First-principles data

Al5As3Sb2 (Imm2, No. 44) was studied in PBE, where its direction-averaged hole mass m_h (harmonic mean) equals 0.313 m₀. Ca3AsI3 (Pm-3m, No. 221) was studied in PBEsol, where its direction-averaged hole mass m_h (harmonic mean) equals 0.311 m₀, its G_VRH equals 20.49 GPa, its Hill-averaged Young's modulus equals 50.98 GPa, its elastic stiffness c11 equals 79.17 GPa and its elastic stiffness c12 equals 10.14 GPa. TiZrO4 (Pc, No. 7) (+0.75% [100] uniaxial strain) was studied in PBEsol (remark: doubtful), where its direction-averaged hole mass m_h (harmonic mean) equals 2.743 m₀. antifluorite Mg2Sn (Fm-3m) was studied in r2SCAN (remark: doubtful: the gap is so narrow that the bands may be inverted), where its direction-averaged hole mass m_h (harmonic mean) equals 0.186 m₀. As measured, it has a hole mass of 1.3 m_e (density-of-states mass).